When Hf1 Se4 Sn1 (I4₁/a, #88) is calculated with PBEsol, the lattice parameter a is 6.458 Å, the lattice parameter c is 13.75 Å, the ρ_calc is 7.101 g/cc, the mean nearest-neighbour distance is 2.630 Å and the shortest nearest-neighbor distance is 2.617 Å.
We ran PBE on ordered Hf₀.₅Ti₀.₅B (P2₁/m, #11) and found that its lattice parameter a is 4.759 Å, its lattice parameter b is 3.146 Å and its lattice parameter c is 6.364 Å.
We ran PBEsol on substitutional Cl on the S site (Cl_{S}) in ordered CdS₀.₂₅Se₀.₂₅Te₀.₅ (Pm, #6) (site fraction 1/4) and found that its lattice parameter a is 7.189 Å, its lattice parameter b is 4.452 Å, its lattice parameter c is 7.701 Å, its doped-site bond distance d_avg, averaged over the 4 nearest neighbours is 2.871 Å and its lattice volume change on a per-atom basis is 2.308 %.
We ran PBE+D3(BJ) on beta-InSe and found that its lattice parameter a is 4.020 Å, its lattice parameter c is 16.71 Å, its ρ_calc is 5.504 g/cc, its mean nearest-neighbour distance is 2.655 Å and its avg. interlayer spacing is 8.357 Å. Measurements on it find a = 4, c = 16.62 Å (β, exfoliated flakes, X-ray diffraction) and a density of 5.55 g/cm³ (hexagonal).
When B4 Ga2 Ge1 P5 (P3m1, #156) (dopants on mutually distant sites) is calculated with PBEsol, the lattice parameter a is 6.730 Å, the lattice parameter c is 8.710 Å and the d_min(Ge–Ge) is 4.604 Å.
We ran PBEsol on Ta2NbN3 (P3) and found that its lattice parameter a is 5.188 Å and its lattice parameter c is 5.787 Å.
When ThCr2Si2-type BaRu₂As₂ (I4/mmm, #139) is calculated with PBEsol, the lattice parameter a is 4.142 Å and the lattice parameter c is 12.06 Å. Measurements on it find a = 4.152, c = 12.25 Å (ThCr2Si2-type tetragonal, 300 K, powder XRD).
When ordered Ge₀.₇₅Si₀.₂₅ (P6₃mc, #186) is calculated with PBEsol, the lattice parameter a is 3.966 Å, the lattice parameter c is 13.00 Å, the ρ_calc is 4.615 g/cc, the mean nearest-neighbour distance is 2.414 Å and the minimum interatomic distance excluding H atoms is 2.398 Å.
When SrMgF4 (P4/mmm) is calculated with PBE, the lattice parameter a is 3.812 Å, the lattice parameter c is 5.586 Å, the ρ_calc is 3.844 g/cc, the mean nearest-neighbour distance is 2.305 Å and the average distance from Mg to its 8 nearest neighbors is 2.274 Å. Experiment gives SrMgF4 (Cmcm) a density of 3.9 g/cm³ (X-ray density, X-ray powder diffraction).
We ran PBE on substitutional Nb on the Ta site (Nb_{Ta}) in C4 Si3 Ta1 (P3m1, #156) (site fraction 1/4) and found that its lattice parameter a is 3.153 Å, its lattice parameter c is 10.67 Å, its doped-site bond distance d_avg, averaged over the 4 nearest neighbours is 2.079 Å and its lattice volume change on a per-atom basis is -0.090 %.
When ordered In₀.₅Ga₀.₅P (P3m1, #156) is calculated with PBEsol, the lattice parameter a is 3.986 Å, the lattice parameter c is 6.593 Å, the ρ_calc is 4.512 g/cc, the mean nearest-neighbour distance is 2.405 Å and the shortest nearest-neighbor distance is 2.356 Å.
We ran PBEsol on ordered Ge₀.₂₅Si₀.₇₅ (Pmm2, #25) (+1% in-plane biaxial strain, (100)-oriented (pseudocubic {110})) and found that its lattice parameter a is 3.874 Å, its lattice parameter b is 3.917 Å and its lattice parameter c is 5.534 Å.
When ordered In₀.₅Ga₀.₂₅Al₀.₂₅Sb (R3m, #160) is calculated with PBEsol, the lattice parameter a is 4.479 Å and the lattice parameter c is 43.86 Å.
We ran PBE on Ba2InTaO6 (P4/mmm) and found that its lattice parameter a is 4.170 Å, its lattice parameter c is 8.580 Å, its ρ_calc is 7.416 g/cc, its mean nearest-neighbour distance is 2.204 Å and its average distance from Ba to its 12 nearest neighbors is 2.986 Å.
When TiRuIrAl (P4mm) is calculated with PBEsol, the lattice parameter a is 3.043 Å and the lattice parameter c is 5.980 Å.
When As substituting for S (site 2 of 5) in Hg2Zn3S5 (Cm) (1 in 15) is calculated with r²SCAN, the lattice parameter a is 6.807 Å, the lattice parameter b is 3.931 Å, the lattice parameter c is 16.68 Å, the doped-site bond distance d_avg, averaged over the 4 nearest neighbours is 2.411 Å and the lattice volume change on a per-atom basis is 0.610 %.
We ran PBE on Al1 In1 N3 Sc1 (P3m1, #156) and found that its lattice parameter a is 3.148 Å, its lattice parameter c is 7.680 Å, its ρ_calc is 5.762 g/cc, its mean nearest-neighbour distance is 2.189 Å and its shortest nearest-neighbor distance is 2.125 Å.
When N substituting for Se in BiSb3SeTe5 (R3m) (1 in 4) is calculated with r2SCAN+D3(BJ), the lattice parameter a is 4.241 Å, the lattice parameter c is 60.86 Å, the doped-site bond distance d_avg, averaged over the 3 nearest neighbours is 2.137 Å and the lattice volume change on a per-atom basis is -1.862 %.
When substitutional N on the O site (N_{O}) in ordered Hf₀.₅Zr₀.₅O₂ (I4₁/a, #88) (x_N = 6.25%) is calculated with r²SCAN, the lattice parameter a is 5.131 Å, the lattice parameter c is 10.34 Å, the doped-site bond distance d_avg, averaged over the 2 nearest neighbours is 2.133 Å and the lattice volume change on a per-atom basis is 1.390 %.
When Ge1 I2 Y2 (R3̄m, #166) is calculated with PBE+D3(BJ), the lattice parameter a is 4.190 Å and the lattice parameter c is 31.30 Å. Experiment gives it a = 4.213, c = 31.48 Å (3-layer polytype).
We ran PBEsol on O3 Sc1 Y1 (R3c, #161) and found that its lattice parameter a is 5.541 Å and its lattice parameter c is 14.29 Å.
We ran PBE on substitutional C on the N site (C_{N}) (site 1 of 6) in Al6 N8 Si1 Zn1 (Pm, #6) (site fraction 1/16) and found that its lattice parameter a is 5.000 Å, its lattice parameter b is 6.340 Å, its lattice parameter c is 5.426 Å, its doped-site bond distance d_avg, averaged over the 4 nearest neighbours is 1.979 Å and its lattice volume change on a per-atom basis is 0.976 %.
When substitutional Ag on the Cu site (Ag_{Cu}) in Al2 Cu1 (P3̄m1, #164) (site fraction 1/9) is calculated with PBEsol, the lattice parameter a is 2.855 Å, the lattice parameter c is 6.199 Å, the doped-site bond distance d_avg, averaged over the 12 nearest neighbours is 2.751 Å and the lattice volume change on a per-atom basis is 1.468 %.
We ran PBE on Ge (Cmcm, #63) and found that its lattice parameter a is 4.075 Å, its lattice parameter b is 7.027 Å, its lattice parameter c is 6.694 Å, its ρ_calc is 5.033 g/cc, its mean nearest-neighbour distance is 2.493 Å and its average distance from Ge to its 4 nearest neighbors is 2.497 Å. Measurements on Ge (cubic, Fd-3m) find a density of 5.323 g/cm³ (298 K).